Q: What does r2SCAN give for intermetallic Zr2Ta2FeCo (P4212) (SL with (m, n) = (1, 1))?
A: The E_f is -0.01 eV atom⁻¹.

Q: What does MACE-MPA-0 (machine-learned potential) give for Na4SiGeO6 (Cm) (SL with (m, n) = (2, 2))?
A: The E_f is -2.21 eV atom⁻¹.

Q: What does BEEF-vdW give for NiPt2PdSiGe (P3m1) (SL with (m, n) = (4, 4)) (remark: doubtful: it includes the strain energy of another functional's geometry)?
A: The E_f is -0.42 eV atom⁻¹.

Task: estimate the HSE06 result for CuAgP2N4 (P2221) (2 + 2 superlattice) (remark: doubtful: two programs disagree under PBEsol).
Answer: E_f -0.22 eV atom⁻¹

Q: What does PBEsol give for the calcium magnesium lead phosphide CaMgPb2P4 (P2221) (SL with (m, n) = (2, 2))?
A: The E_f is -0.12 eV atom⁻¹.

Q: What does r²SCAN-L give for Nb6CoRh (Pm-3) (1 + 1 superlattice) (remark: doubtful: it includes the strain energy of another functional's geometry)?
A: The E_f is -0.15 eV atom⁻¹.

Q: What does rSCAN give for ordered Ga0.5Al0.5O (R-3m) (remark: doubtful: it includes the strain energy of another functional's geometry)?
A: The E_f is -2.48 eV atom⁻¹.

Task: estimate the r2SCAN result for GaIn3Se2S2 (Pm) (remark: doubtful: it includes the strain energy of another functional's geometry).
Answer: E_f -0.65 eV atom⁻¹

Q: What does mBEEF give for intermetallic Ni3Pd3Sn2 (Pmm2) (SL with (m, n) = (1, 1)) (remark: doubtful: it includes the strain energy of another functional's geometry)?
A: The E_f is -0.31 eV atom⁻¹.

Q: What does OFR2 give for Mo2VSi3C6 (P3m1) (remark: doubtful: it includes the strain energy of another functional's geometry)?
A: The E_f is 0.11 eV atom⁻¹.

Q: What does HSE06 give for ZrGe (Pnma)?
A: The E_f is -0.92 eV atom⁻¹.

Q: What does HSE06 give for intermetallic CuPdSn (I4/mmm) (remark: doubtful: it includes the strain energy of another functional's geometry)?
A: The E_f is -0.37 eV atom⁻¹.

Q: What does PBEsol give for Al3SbTe2 (I4/mmm)?
A: The E_f is -0.17 eV atom⁻¹.

Q: What does HSE06 give for BeCaSbH (P3m1)?
A: The E_f is -0.63 eV atom⁻¹.

Task: estimate the PET-OMat-S (machine-learned potential) result for intermetallic Hf2Ni8AgHg (P-4m2) (SL with (m, n) = (1, 1)).
Answer: E_f -0.34 eV atom⁻¹

Q: What does r2SCAN give for Mg2Y3Zn (P-3m1)?
A: The E_f is -0.19 eV atom⁻¹.

Task: estimate the HSE06 result for ordered AlSb0.5As0.5 (Cmmm) (SL with (m, n) = (3, 3)).
Answer: E_f -0.37 eV atom⁻¹

Q: What does HSE06 give for MoAsP (Pmc21) (SL with (m, n) = (1, 1))?
A: The E_f is -0.43 eV atom⁻¹.

Task: estimate the r2SCAN result for intermetallic Ta4Nb2Mo3W3 (R-3m) (SL with (m, n) = (1, 1)).
Answer: E_f 0.04 eV atom⁻¹

Q: What does rMS-RPBEl give for MoSi (Pnma) (remark: doubtful: it includes the strain energy of another functional's geometry)?
A: The E_f is -0.20 eV atom⁻¹.

Task: estimate the PBEsol result for AgCuCo2W2Ti2 (Pm) (SL with (m, n) = (2, 2)).
Answer: E_f 0.08 eV atom⁻¹

Task: estimate the r²SCAN+rVV10 result for ordered Pd2Te0.5S0.5 (P-6m2) (SL with (m, n) = (1, 1)).
Answer: E_f -0.19 eV atom⁻¹

Q: What does r2SCAN give for intermetallic CrNi4 (I4/m) (remark: doubtful: a missing or small moment may come from starting with too little spin, or none)?
A: The E_f is 0.10 eV atom⁻¹.

Q: What does MACE-MPA-0 (machine-learned potential) give for intermetallic Mn5Fe (Cmmm)?
A: The E_f is 0.00 eV atom⁻¹.

Task: estimate the r2SCAN result for intermetallic Mg4La6GaSn (Cmmm) (SL with (m, n) = (1, 1)).
Answer: E_f -0.35 eV atom⁻¹

Task: estimate the r²SCAN-L result for VNbZr2C2N2 (Pmm2) (SL with (m, n) = (1, 1)) (remark: doubtful: it includes the strain energy of another functional's geometry).
Answer: E_f -1.06 eV atom⁻¹

Task: estimate the optB88-vdW result for intermetallic Pd2AlSn (Pmc21) (SL with (m, n) = (1, 1)) (remark: doubtful: it includes the strain energy of another functional's geometry).
Answer: E_f -0.60 eV atom⁻¹

Task: estimate the HSE06 result for Sc2NAs (R-3m) (remark: doubtful: it includes the strain energy of another functional's geometry).
Answer: E_f -1.60 eV atom⁻¹

Q: What does r2SCAN give for intermetallic TaNbCo8Cu2 (P-4m2) (SL with (m, n) = (1, 1))?
A: The E_f is -0.01 eV atom⁻¹.

Q: What does r²SCAN+SOC give for ordered Ta0.5Nb0.5B2 (P6/mmm) (SL with (m, n) = (1, 1))?
A: The E_f is -0.72 eV atom⁻¹.

Task: estimate the PET-MAD-S 1.6+D3(BJ) (machine-learned potential) result for ordered Ba0.5Sr0.5At2 (P-3m1) (SL with (m, n) = (1, 1)).
Answer: E_f -1.80 eV atom⁻¹

In the lab, TaC (Fm-3m) shows a formation enthalpy of -144.1 kJ/mol (compiled thermochemical value).
Q: What does r2SCAN give for WC-type tantalum carbide?
A: The E_f is -0.28 eV atom⁻¹.